Mn3Si2Te6 (P-31c): calculated and measured properties

Highest zone-center phonon (calculated without LO-TO splitting)
- lab: 486.7 cm⁻¹ (trigonal P-31c, single crystal, 100 K, polarised Raman)
- calculated, r2SCAN+rVV10: 481 cm⁻¹

Debye temperature
- lab: 159 K (trigonal, single crystal, calorimetric, heat-pulse relaxation calorimetry)
- calculated, r2SCAN+rVV10: 233 K

Lattice thermal conductivity at 300 K
- lab: 1.76 W/(m K) (thermal conductivity, in the basal plane, 300 K, PPMS four-probe thermal transport)
- calculated, r2SCAN+rVV10: 1.3 W/(m K)